First-principles data

Crystal & Space group & Case & Functional & Volume [Å³ per atom] & observed \\
\hline
CaMgRh$_{2}$Ge$_{2}$ & P-3m1 & - & HSE06 hybrid DFT & 18.2 & - \\
NbSn$_{3}$S$_{8}$ & P-3m1 & - & rVV10 & 23.2 & - \\
Cd$_{7}$S$_{2}$Te$_{5}$ & R3m & - & GGA-PBEsol & 31.3 & - \\
InBNP & P3m1 & at 7.5 gigapascals & MS1 & 13.2 & - \\
LiAuH2 & R-3m & -3% uniaxial strain along [0001] & mBEEF & 10.5 & - \\
scheelite-type BaMoO4 & I41/a & - & GGA-PBEsol & 16.3 & volume 16.67 Å³/atom (298 K, diffraction) \\
Ir$_{2}$NiPt$_{2}$ & R-3m & - & r2SCAN meta-GGA & 14.1 & - \\
As2OSeS & P1, no. 1 & - & r2SCAN+D3(BJ) & 21.6 & - \\
AgScS$_{2}$ & P3m1 & - & GGA-PBEsol & 20.1 & - \\
Ba$_{4}$Sn$_{2}$SeS$_{7}$ & P1 & - & vdW-DF3-opt1 & 29.3 & - \\
Mo$_{2}$GeN & P6$_{3}$/mmc & - & HSE03+SOC & 12.5 & - \\
galena (PbS) & - & - & GGA-PBEsol & 25.7 & volume 25.91 Å³/atom (150 K, diffraction) \\
ZnTiF$_{6}$ & C2/m & - & DFT-LDA & 12.8 & - \\
rock-salt PbSe & Fm-3m & -2.4% strain applied along the [111] axis & HSE06 hybrid DFT & 29.1 & unstrained PbSe (Fm-3m): volume 28.45 Å³/atom (120 K, diffraction) \\
Cd$_{2}$SSe & Cm & - & PET-OMat-S (machine-learned potential) & 28.0 & - \\
LiH4WNS4 & I-4 & - & MACE-MPA-0+D3(BJ) (machine-learned potential) & 16.9 & - \\
Hf$_{2}$TaC$_{3}$ & P-3m1 & - & MS0 & 11.8 & - \\
YPd$_{2}$Ge$_{2}$ & I4/mmm & +0.5% strain applied along the [100] axis & HSE06 hybrid DFT & 18.2 & - \\
NbAl$_{2}$Mn$_{3}$ & P4/mmm & - & r2SCAN+rVV10 & 14.7 & - \\
Ag4Al & Immm & at 10 GPa & GGA-PBEsol & 15.2 & - \\
MgGa$_{2}$Te$_{3}$Se & P1 & - & MS-PBEl & 31.8 & - \\
SrPtO$_{3}$ & Imma & - & MACE-MPA-0 (machine-learned potential) & 13.1 & - \\
rutile NbO2 & P42/mnm & at 2.5 GPa & PET-OMat-S (machine-learned potential) & 12.2 & NbO2 (I41/a) at ambient pressure: volume 11.68 Å³/atom (diffraction) \\
Mg6Se5O & P31m & - & BLYP & 24.7 & - \\
Cd2WMoN4 & P-6m2 & - & MACE-MPA-0 (machine-learned potential) & 11.6 & - \\
OsHCl$_{6}$ & C2/m & at 2 gigapascals & r2SCAN+rVV10 & 20.3 & - \\
YGa & Cmcm & - & HSE06 hybrid DFT & 24.1 & volume 23.79 Å³/atom (diffraction) \\
SrCa$_{3}$Mg$_{6}$Ga$_{2}$ & R3m & - & GGA-PBEsol & 25.8 & - \\
Sb$_{4}$Se$_{4}$Br$_{3}$Cl & Cm & - & r2SCAN+D3(BJ) & 29.5 & - \\
MnIn & P6/mmm & -2% strain applied along the [11-20] axis & SevenNet-0 (machine-learned potential) & 19.6 & - \\
Au$_{2}$Sb & Fm-3m & - & r2SCAN meta-GGA & 23.0 & - \\
Al$_{5}$AsSb$_{4}$ & Imm2 & - & GGA-PBEsol & 27.8 & - \\